Compound	Space group	Functional	Mean atomic volume [Å³/atom]	experiment
CsSn2Br5	No. 140	r2SCAN+rVV10	33.8	volume 34.36 Å³/atom (diffraction)
Ag2CdSiS4	Pmn21	HSE06	22.5	-
MoTe2O7	No. 14	HSE06	15.7	volume 14.51 Å³/atom (diffraction)
CaZn7O8	P3m1	HSE06	12.5	-